When cubic KEuHfNbO₆ in F-43m, no. 216 is calculated with DFT (PBEsol), the ΔEf is -2.99 eV atom⁻¹.
When monoclinic NaPbV₂F₉ in C2/c, no. 15 is calculated with PBE+U, the maximum local spin moment is 1.900 μ_B.
We ran DFT (PBEsol) on cubic CuZr in Pm-3m, no. 221 (-3% biaxial strain in the (111) plane) and found that its calculated band-gap energy is 0.00 eV.
When trigonal Na₂SeO in P31m, no. 157 is calculated with DFT-LDA (remark: doubtful: it includes the strain energy of another functional's geometry), the ΔEf is -1.07 eV atom⁻¹.
We ran DFT (PBEsol) on cubic MoRu in Pm-3m, no. 221 and found that its DOS near EF (about ±0.2 eV) is 2.265 states/eV per atom, its average band velocity magnitude at EF is 3.170 10⁵ m/s and its maximum local spin moment is 0.002 μ_B.
We ran WC on AlB2-type MoB₂ (+1.5% shear strain between [0001] and [11-20]) and found that its DOS near EF (about ±0.2 eV) is 0.496 states/eV per atom and its average band velocity magnitude at EF is 6.385 10⁵ m/s.
When RuCo3Si8 in R-3m (-1.2% biaxial strain in the (0001) plane) is calculated with SevenNet-0 (machine-learned potential), the cell volume per atom is 13.3 Å³ per atom.
We ran MACE-MPA-0 (machine-learned potential) on tetragonal NaGa₄ in I4/mmm, no. 139 (-3.6% biaxial strain in the (001) plane) and found that its cell volume per atom is 20.0 Å³ per atom. Experiment gives unstrained NaGa4 (I4/mmm) a volume of 19.96 Å³/atom (diffraction).